First-principles data

Task: estimate the DFT (LDA) result for Pd2GeSi in P21.
Answer: Pd-site bond length averaged over the 13 nearest neighbours 2.829 Å

Q: What does DFT-PBEsol give for wurtzite GaP in P63mc?
A: The elastic modulus C33 is 189.3 GPa, the elastic modulus C44 is 42.46 GPa, the Poisson's ratio (Voigt–Reuss–Hill average) is 0.245, the empirically estimated Vickers hardness is 7.900 GPa, the longitudinal wave velocity of the polycrystalline aggregate is 6.098 km/s and the v_t (polycrystal) is 3.544 km/s.
Experimentally, GaP (F-43m) has a Poisson's ratio of 0.31 (single crystal), a nanoindentation hardness of 10.9 GPa (load 0.01 N), a longitudinal speed of sound of 6.32 km/s (298 K) and a transverse speed of sound of 3.75 km/s.

Task: estimate the HSE06@PBE result for monoclinic strontium zinc tungstate (+2% (001) biaxial strain).
Answer: calculated E_g (direct) 5.099 eV

Task: estimate the DFT (LDA) result for KSbS2 in R-3m.
Answer: Hill shear modulus 27.71 GPa, aggregate Young's modulus Y (VRH) 70.32 GPa, elastic modulus C11 91.64 GPa, elastic modulus C12 26.99 GPa and elastic modulus C13 35.41 GPa

Q: What does DFT-PBE give for Sr3ZnPtO6 in R-3c (remark: doubtful)?
A: The average electron effective mass is 0.41 m0.

Q: What does PBEsol0 give for Ga3PAs2 in I-4m2?
A: The calculated electronic band gap is 2.32 eV.

Q: What does DFT-PBEsol give for Pb3Ge5 in Pm?
A: The N(E) within ~0.4 eV of E_F is 0.197 states/eV per atom.

Q: What does DFT (LDA) give for Li2AgBi in Fm-3m?
A: The N(E) within ~0.2 eV of E_F is 0.297 states/eV per atom and the Fermi velocity averaged over the Fermi surface is 7.832 10⁵ m/s.

Task: estimate the DFT (LDA) result for Ga3AlPAs3 in Amm2 (uniaxially strained by +0.8% along [010]).
Answer: mean atomic volume 21.7 Å³ per atom

Q: What does DFT-PBEsol give for cadmium thiogallate in Fd-3m (uniaxially strained by -2.4% along [001]) (remark: doubtful)?
A: The hole effective mass (harmonic mean over directions) is 0.669 m0.
Measurements on unstrained CdGa2S4 (I-4) find a hole mass of 0.59 m_e (single crystal, 10 K, analysis of measured exciton spectra).

Q: What does DFT-PBEsol give for Ti4NbN5 in R-3m?
A: The mean atomic volume is 9.5 Å³ per atom.

Q: What does DFT-PBEsol give for KInS2 in R-3m (+1.5% biaxial strain in the (0001) plane)?
A: The average electron effective mass is 0.20 m0.